Simulation summary

We ran r²SCAN on Cu2HfSSe2 (C2/m, No. 12) ([010] axis strained uniaxially by +2.4%) and found that its volume per atom is 20.3 Å³/atom.

We ran r²SCAN on RhNi4 (I4/mmm, No. 139) ((001) in-plane biaxial strain of +2%) and found that its volume per atom is 11.5 Å³/atom.

When Y2H2BrI3 (P-6m2, No. 187) (P3m1 site ordering, fraction of unlike pairs = 15%) is calculated with HSE06+D3, the volume per atom is 25.9 Å³/atom.

We ran CHGNet 0.3.0 (machine-learned potential) on Co3Ni (P6_3/mmc, No. 194) (under 8 GPa) and found that its volume per atom is 10.2 Å³/atom.

When Ba4CuAuSb2 (P4/mmm, No. 123) is calculated with HSE06, the volume per atom is 35.3 Å³/atom.

We ran GGA-PBEsol on cubic BAs (F-43m, No. 216) and found that its volume per atom is 13.6 Å³/atom. When BAs (F-43m) is measured, the volume is 13.63 Å³/atom (diffraction).

When Ru4Rh2NiAl7 (C2/m, No. 12) is calculated with r²SCAN, the volume per atom is 13.0 Å³/atom.

When AuSbAs (P2_13, No. 198) (under 1 GPa) is calculated with HSE06, the volume per atom is 22.3 Å³/atom.

When Ba4Al6O12S (I-43m) is calculated with r²SCAN, the volume per atom is 18.7 Å³/atom.

We ran MACE-MPA-0 (machine-learned potential) on Au4NiCd (P4/mmm, No. 123) and found that its volume per atom is 17.3 Å³/atom.

When GdO2 (P4_2/mnm, No. 136) is calculated with SevenNet-l3i5 (machine-learned potential), the volume per atom is 16.4 Å³/atom.

We ran HSE06 on Zr2AlO (P63/mmc) and found that its volume per atom is 15.8 Å³/atom.

We ran r²SCAN on Sr4CaZn (P4/mmm, No. 123) and found that its volume per atom is 44.5 Å³/atom.

We ran r²SCAN on ScTiPd6 (P4/mmm, No. 123) ((001) in-plane biaxial strain of +1%) and found that its volume per atom is 15.4 Å³/atom.

When Fe4Sb5O13 (P-1, No. 2) is calculated with MACE-MPA-0 (machine-learned potential) (remark: not the ground state), the volume per atom is 15.6 Å³/atom.

When Fe2Pd3Pt2Ni (Amm2) (-3% uniaxial strain along [010]) is calculated with EAM (force field), the volume per atom is 13.4 Å³/atom.

When Sc6AlSn (P4/mmm, No. 123) is calculated with r²SCAN-L, the volume per atom is 22.1 Å³/atom.

When Ba2SrAl2As4 (C2/m, No. 12) is calculated with GGA-PBEsol, the volume per atom is 27.4 Å³/atom.

We ran r²SCAN on defect chalcopyrite MnGa2Se4 and found that its volume per atom is 25.2 Å³/atom. Measurements on MnGa2Se4 (I-4) find a volume of 24.76 Å³/atom (diffraction).

When Cd5Hg3S8 (P3m1, No. 156) is calculated with GGA-PBEsol, the volume per atom is 25.1 Å³/atom.

We ran PBEsol+U on CsPrS2 (R-3m) and found that its volume per atom is 30.5 Å³/atom.

We ran r²SCAN on Sr2Mg2ZnAu3Al4 (Cm, No. 8) and found that its volume per atom is 21.6 Å³/atom.

We ran r²SCAN+SOC on HT-TiPtGe (Pnma, No. 62) and found that its volume per atom is 15.5 Å³/atom.

When RuCo8 (I4/mmm, No. 139) is calculated with GGA-PBEsol, the volume per atom is 10.7 Å³/atom.